Calculated properties

[rev-vdW-DF2] wurtzite InN in P63mc: elastic constant C44 = 44.39 GPa, ν_VRH = 0.319, HV (empirical estimate) = 7.658 GPa, polycrystalline P-wave velocity = 5.374 km/s, transverse sound velocity vt of the polycrystalline aggregate = 2.769 km/s, Debye temperature from elastic constants = 365.0 K; vs experiment: Vickers hardness = 11.2 GPa, Debye temperature = 660 K (calorimetric, fit over narrow temperature range, heat capacity Debye fit); InN (P63mc): C44 = 55 GPa (film, grazing-incidence inelastic x-ray scattering)
[PBE+U] monoclinic V4CuLi3O12 in No. 5: cell parameter a = 11.19 Å, unit-cell parameter b = 11.89 Å, cell length c = 5.700 Å, cell angle beta (conventional cell) = 120.4 °
[SevenNet-l3i5 (machine-learned potential)] rutile TiO2 in No. 136, (001)-plane biaxial strain: -0.75%: lowest ω_opt(Γ) (< 0 if imaginary) = -135.4 cm^-1
[DFT (PBEsol)] hexagonal B2NP in No. 187 (remark: doubtful: it includes the strain energy of another functional's geometry): formation energy per atom = 0.17 eV atom⁻¹
[DFT (PBE)] paraelectric LiNbO3 in R-3c, +0.5% biaxial strain in the (0001) plane: V/N = 10.9 A^3/atom; vs experiment: unstrained LiNbO3 (R-3c): volume = 10.29 Å³/atom (diffraction)
[DFT (PBE)] cubic TaScSn2O6 in No. 225, at 5 GPa: computed lowest direct band-gap energy E_dir = 1.869 eV
[PW91] monoclinic ZrNiLi2O4 in No. 12: V/N = 10.1 A^3/atom
[DFT (PBEsol)] tetragonal WMgSr2O6 in No. 127: maximum zone-centre phonon frequency ω_max of the modelled cell = 878.7 cm^-1, relative energy vs. I4/m ordering = 182.5 meV/atom
[PET-OMat-S (machine-learned potential)] trigonal Mg2Li in No. 164: elastic constant C44 = 13.95 GPa
[DFT (PBEsol)] monoclinic In3P2As in No. 8: shortest bond length from P to its first coordination sphere = 2.543 Å, maximum distance from P to its first-shell neighbors = 2.572 Å
[DFT (PBE)] cubic GeHfO3 in No. 221: computed lowest direct band-gap energy E_dir = 1.876 eV
[SevenNet-l3i5 (machine-learned potential)] orthorhombic NiIr in No. 65 (remark: without LO-TO splitting): top zone-centre optical mode = 244 cm^-1
[DFT (PBEsol)] tetragonal PtNiCoFe in No. 123: magnetic moment per atom = 1.38 μB/atom; vs experiment: Fe0.25Co0.25Ni0.25Pt0.25 (alloy, Fm-3m): saturation moment per atom = 1.456 μB (50 K, isothermal magnetization curve)
[DFT (r2SCAN)] tetragonal TiHfO4 in No. 115: V/N = 10.4 A^3/atom
[rVV10] Nb2InScS4Se4, two-dimensional crystal, biaxial in-plane strain ε = +4%: strain energy = 19.22 meV/atom, mean in-plane stress (σxx + σyy)/2 (negative in compression) = 1.873 N/m
[DFT-LDA] tetragonal Na4AsBr in No. 139, (001)-plane biaxial strain: -2% (remark: without LO-TO splitting): top zone-centre optical mode = 232 cm^-1
[DFT (PBEsol)] Bi3Sb5 in R3m, +0.75% biaxial strain in the (0001) plane: V/N = 32.0 A^3/atom
[DFT (PBEsol)] orthorhombic Al7Ga in No. 65, uniaxial [010] strain of -3%: D(E) averaged from about 0.2 eV below to about 0.2 eV above EF = 0.409 states/eV per atom
[rev-vdW-DF2] orthorhombic Pb2SSe in No. 38: hole effective mass mh* harmonically averaged over directions = 0.222 m₀
[DFT (PBEsol)] cubic MnS2 in No. 227, uniaxial [111] strain of +0.75%: V/N = 17.1 A^3/atom; vs experiment: unstrained MnS2 (Pa-3): volume = 18.76 Å³/atom (diffraction)
[MACE-MPA-0 (machine-learned potential)] SnTiN2 in R-3m: lowest ω_opt(Γ) (< 0 if imaginary) = -231.9 cm^-1
[DFT (PBE)] rhombohedral Al2NP in No. 160: lowest ω_opt(Γ) (< 0 if imaginary) = 151.5 cm^-1
[hybrid DFT (HSE06)] Hg3Zn3SeTe5 in P3m1: computed band gap Eg = 0.52 eV
[DFT (PBEsol)] rock-salt MnTe in Fm-3m (remark: not the ground state): V/N = 22.4 A^3/atom; vs experiment: volume = 26.73 Å³/atom (diffraction)
[PBE+D3(BJ)] tetragonal Fe2PBr in No. 99, treated as non-magnetic: V/N = 16.9 A^3/atom
[PBE+rVV10L] trigonal SnTiS3Se in No. 156 (remark: doubtful: it includes the strain energy of another functional's geometry): formation energy per atom = -0.84 eV atom⁻¹
[HSE06@PBE] β-TeO3: computed band gap Eg = 2.66 eV; vs experiment: band gap = 3.1 eV (reanalysis of a published diffuse reflectance spectrum)
[r2SCAN+rVV10] rhombohedral AlGa3InN5 in No. 160: average electron effective mass = 0.15 m₀
[DFT (r2SCAN)] monoclinic TiMgO3 in No. 12, (001)-plane biaxial strain: +1%: cell parameter a = 11.27 Å, unit-cell parameter b = 2.979 Å, cell length c = 6.518 Å, mass per unit volume = 3.781 g/cm³, average nearest-neighbour interatomic distance = 1.901 Å, shortest bond length from O to its first coordination sphere = 1.761 Å; vs experiment: unstrained TiMgO3 (R-3): density = 4 g/cm³
[optB88-vdW] W2Mo2S5Se3, sheet, +3.6% uniaxial strain in its plane, at right angles to a shortest lattice vector, other dimensions held: hole effective mass mh* harmonically averaged over directions = 1.948 m₀, strain energy = 14.95 meV/atom, uniaxial stress (tension positive) = 4.201 N/m
[DFT-LDA] tetragonal SnHfPb2O6 in No. 107, at 6 GPa: V/N = 13.2 A^3/atom
[DFT-LDA] CdGa2S4 in Fd-3m (remark: doubtful: the result may have an error that comes from the set-up or the analysis): average electron effective mass = 0.27 m₀; vs experiment: CdGa2S4 (I-4): electron mass = 0.19 m_e (single crystal, in the basal plane, 10 K, analysis of measured exciton spectra)